Computed values

GGA-PBEsol run on Sn2Si11C (No. 44) finished: formation energy = 0.23 eV per atom
GGA-PBEsol run on Ba5Ga5Sn (No. 187), ε_biax = +2.4% in the (0001) plane finished: volume = 31.3 Å³ per atom
GGA-PBEsol run on MnCo2PtNi4 (P4/mmm) finished: density of states within about 0.2 eV of the Fermi level = 1.387 states/eV per atom, spin polarisation near the Fermi level = -34.27 %, shear modulus (Hill average) = 103.4 GPa, Young's modulus (Hill average) = 266.8 GPa, elastic constant C11 = 286.2 GPa, elastic constant C12 = 187.9 GPa
sX-LDA run on RbKCsP (No. 186) (remark: doubtful: the gap is so narrow that the bands may be crossed or inverted) finished: calculated smallest direct gap = 0.283 eV
HSE run on Au2AgSn (No. 160) (remark: doubtful) finished: mean Fermi velocity = 11.47 10⁵ m/s
r²SCAN run on YS2 (No. 14) finished: transverse speed of sound in a polycrystal = 3.372 km/s, elastic Debye temperature = 409.9 K
HSE run on ordered CdS0.2Se0.2Te0.6 (No. 160), ε_biax = +3% in the (0001) plane finished: lattice constant a = 4.619 Å, lattice constant c = 53.77 Å, density = 5.294 g/cm³, mean distance to the nearest neighbour = 2.734 Å, shortest distance from Te to its first shell of neighbours = 2.832 Å, longest distance from Te to its first shell of neighbours = 2.838 Å
r²SCAN run on Sr2LuBiO6 (C2/m) finished: bulk modulus = 135 GPa
r²SCAN+rVV10 run on MgZn2Cl6 (No. 12), at the lattice parameters of MgMn2Cl6 finished: shear modulus (Hill average) = 11.54 GPa, Young's modulus (Hill average) = 28.92 GPa, Poisson's ratio (Hill average) = 0.253
HSE run on Pr2CuN3 (No. 71) finished: magnetic moment = 0.62 μB per atom
MACE-MPA-0+D3(BJ) (machine-learned potential) run on C4H6N4O4 (No. 148) (remark: doubtful: it relaxed to a cell whose proportions differ from the given one's by over 8%) finished: volume = 10.0 Å³ per atom; vs lab value: volume 9.41 Å³/atom (293 K, diffraction)
GGA-PBEsol run on NbFe4Co (No. 216) finished: magnetic moment = 1.23 μB per atom